{"formula": "Al2BiLaO6", "sg": "I-42m", "xc": "HSE06@PBE", "theoretical band gap [eV]": 3.85}
{"formula": "beta-GaS", "sg": "P63/mmc", "case": "sheet, 3 layers", "xc": "HSE06@PBE", "theoretical band gap [eV]": 2.54, "experiment": "GaS (hexagonal layered, P63/mmc): optical gap 3.02 eV (few layers, film, 2 layers, UV-visible absorption spectroscopy)"}
{"formula": "AlGa5Se6", "case": "sheet", "xc": "PBE", "theoretical band gap [eV]": 1.92}
{"formula": "CaMgSi", "case": "(010) film, about 9 Å thick", "xc": "HSE06", "theoretical band gap [eV]": 0.69}
{"formula": "(11-20)-oriented titanium monoaluminide surface", "sg": "P-6m2", "case": "10.1 Å film", "xc": "PBEsol", "theoretical band gap [eV]": 0.00, "experiment": "bulk TiAl (P4/mmm): band gap 0 eV (metallic, no gap)"}
{"formula": "(100)-oriented rutile tin(IV) oxide surface", "sg": "P42/mnm", "case": "12.1 Å film", "xc": "HSE06@PBE", "theoretical band gap [eV]": 2.99, "experiment": "bulk SnO2 (P42/mnm): band gap 3.47 eV (298 K)"}
{"formula": "zinc-blende ZnS", "sg": "F-43m", "xc": "MS2", "theoretical band gap [eV]": 2.39, "experiment": "band gap 3.6 eV (sphalerite)"}
{"formula": "(110)-oriented WSiO4 surface", "sg": "I41md", "case": "6.5 Å film", "xc": "PBE", "theoretical band gap [eV]": 0.31}